First-principles data

| compound | symmetry | system | functional | remark | result | experiment |
|---|---|---|---|---|---|---|
| strontium calcium titanium oxide SrCaTi₂O₆ | No. 121 | +0.5% uniaxial strain along [110] | rigid-ion Morse (force field) | - | energy difference ΔE with respect to the unstrained lattice 0.169 meV per atom; uniaxial stress (tension positive) 0.915 GPa | - |
| tungsten molybdenum oxide WMoO₆ | No. 4 | +3% uniaxial strain along [100], other dimensions held | PBEsol | doubtful | directional harmonic mean hole mass ⟨1/m_h*⟩⁻¹ 1.722 mₑ | - |
| GeSi3O8 | Immm | +1.5% biaxial strain in the (001) plane, other dimensions held | PBEsol | - | low-frequency dielectric constant 13 | - |
| Mo₂S₃Se | No. 156 | -3% uniaxial strain along [0001], other dimensions held | PBE+D2 | - | m_e* 0.55 mₑ | - |
| Fe3CoB2 | Fmm2 | -1.6% biaxial strain in the (010) plane | LDA | - | lattice parameter a 4.023 Å; lattice constant b 7.006 Å; c-axis length 6.889 Å; density 8.487 g/cc; mean NN distance 2.068 Å; shortest center-to-vertex distance in the B coordination polyhedron 2.011 Å | - |
| intermetallic RhCo₃ | No. 166 | - | AM05 | doubtful: it includes the strain energy of another functional's geometry | formation energy from the elements 0.1 eV per atom | - |
| cobalt pentlandite (Co₉S₈) | - | -1.5% biaxial strain in the (110) plane | MACE-MPA-0 (machine-learned potential) | - | energy difference ΔE with respect to the unstrained lattice 4.637 meV per atom; mean in-plane stress (negative in compression) -3.603 GPa | - |
| tetragonal lead titanium oxide | No. 99 | -1% biaxial strain in the (001) plane | PBEsol | - | lattice parameter a 3.830 Å; c-axis length 4.367 Å; density 7.857 g/cc; mean NN distance 1.987 Å; shortest center-to-vertex distance in the O coordination polyhedron 1.762 Å; longest O bond length in the first coordination shell 1.960 Å | unstrained PbTiO3 (P4mm): density = 7.96 g/cm³; unstrained PbTiO3 (tetragonal perovskite, P4mm): a = 3.903, c = 4.154 Å (293 K) |
| hexagonal boron nitride | - | - | BLYP | - | m_e* 0.53 mₑ | - |
| NaKP₂O₆ | No. 146 | - | PBE | - | calculated energy gap 4.5 eV | - |
| dipalladium silicide | No. 194 | on the lattice of Ni2Si | r2SCAN | - | electronic DOS in a window of about ±0.2 eV centered on the Fermi energy 0.299 states/eV per atom | - |
| hafnium(IV) selenide | - | atomically thin sheet, on the lattice of NbSe2 | PBEsol | - | electronic DOS in a window of about ±0.2 eV centered on the Fermi energy 0.272 states/eV per atom | - |
| barium calcium titanium oxide BaCaTi₂O₆ | No. 225 | +0.75% biaxial strain in the (111) plane | r2SCAN | - | lattice parameter a 7.884 Å; density 5.003 g/cc; mean NN distance 2.132 Å; shortest center-to-vertex distance in the O coordination polyhedron 1.971 Å; longest O bond length in the first coordination shell 1.971 Å; out-of-plane strain ε_⊥ for the (111) orientation -0.445 % | - |
| intermetallic Li₃Ag | No. 139 | - | PBEsol | - | mean atomic volume 16 Å3/atom | - |
| HgCdSTe | No. 156 | - | PBE | without LO-TO splitting | highest optical phonon frequency at Γ 239 1/cm | - |
| cesium lead tin chloride Cs₂PbSnCl₆ | No. 83 | -3% uniaxial strain along [110] | PBEsol | - | calculated energy gap 1.2 eV | - |
| gold gallium selenide AuGaSe₂ | No. 12 | - | PBE | - | formation energy from the elements -0.2 eV per atom | - |
| yttrium scandium nitride YSc₆N₇ | No. 12 | - | PBEsol | - | lattice parameter a 13.97 Å; lattice constant b 3.204 Å; c-axis length 7.854 Å; density 4.653 g/cc; mean NN distance 2.220 Å; lattice angle β of the conventional cell 112.0 deg | - |
| β-Si3N4 | P63/m | at 4 GPa | WC | - | mean atomic volume 10 Å3/atom | Si3N4 (P63/m) at ambient pressure: volume = 10.40 Å³/atom (295 K, diffraction) |
| Si₂GeN₄ | No. 11 | - | PBE | - | mean atomic volume 11 Å3/atom | - |
| titanium aluminum antimonide Ti₆AlSb | No. 187 | at 7.5 GPa | PBEsol | - | mean atomic volume 16 Å3/atom | - |
| thallium tin telluride Tl₂SnTe₃ | No. 12 | +2.4% biaxial strain in the (001) plane | rev-vdW-DF2 | - | energy difference ΔE with respect to the unstrained lattice 5.179 meV per atom; mean in-plane stress (negative in compression) 0.926 GPa | - |
| vaterite calcium carbonate (Ama2 model) | - | at 10 GPa | PBE | - | lattice parameter a 8.581 Å; lattice constant b 5.849 Å; c-axis length 4.370 Å; density 3.031 g/cc; mean NN distance 1.493 Å; shortest center-to-vertex distance in the O coordination polyhedron 1.287 Å | CaCO3 (Ama2): a = 8.472, b = 7.157, c = 4.127 Å (293 K, diffraction, on the paper's own axes); CaCO3 (calcite, R-3c) at ambient pressure: density = 2.715 g/cm³ |
| sodium niobium oxide | No. 62 | - | LDA | - | mean atomic volume 11 Å3/atom | NaNbO3 (Pbcm): volume = 11.88 Å³/atom (diffraction) |